Simulation summary

According to GLLB-SC, Sr2Sn [Pnma] has a calculated difference between the direct and fundamental band gaps (GLLB-SC) of 0.00 eV.
According to r2SCAN meta-GGA, HfBaN2 [P4/nmm] (remark: no self-trapped carrier was found) has an EST(h⁺) of 0.00 eV.
At the r2SCAN meta-GGA level, the (30-2) surface of V3Zr2Si4 [P21/c] shows a workfunction of 4.04 eV.
According to r2SCAN meta-GGA, VHfGe [I4/mmm] has an elongation of the Wulff polyhedron of 1.01, a flatness of the Wulff polyhedron of 1, a surface energy weighted by Wulff facet area fractions of 2.09 J m-2, a formation energy of a 5 nm nanoparticle of -0.410 eV per atom and a sphericity of the equilibrium crystal shape of 0.93.
According to r2SCAN meta-GGA, a neutral vacancy on the Ba sublattice in Ba3Nb2O18P4 [P-1] (Ba-rich) has an energy of formation of 11.68 eV.
At the r2SCAN+rVV10 level, GdNaS2 [R-3m] shows a cell volume per atom of 22.8 Å^3/atom. In experiments on it, the volume is 23.16 Å³/atom (293 K, diffraction).
At the HSE06 hybrid DFT level, In16BiAs15 [I-43m] (remark: without spin-orbit coupling) shows a calculated band gap of 0.25 eV.
According to the study of a defect (r2SCAN, against HSE06's band edges), Al incorporated on the Sn sublattice in Sn3In4O12 [P-1] has a defect formation enthalpy at mid-gap EF under the growth conditions most favourable to the defect of 1.83 eV.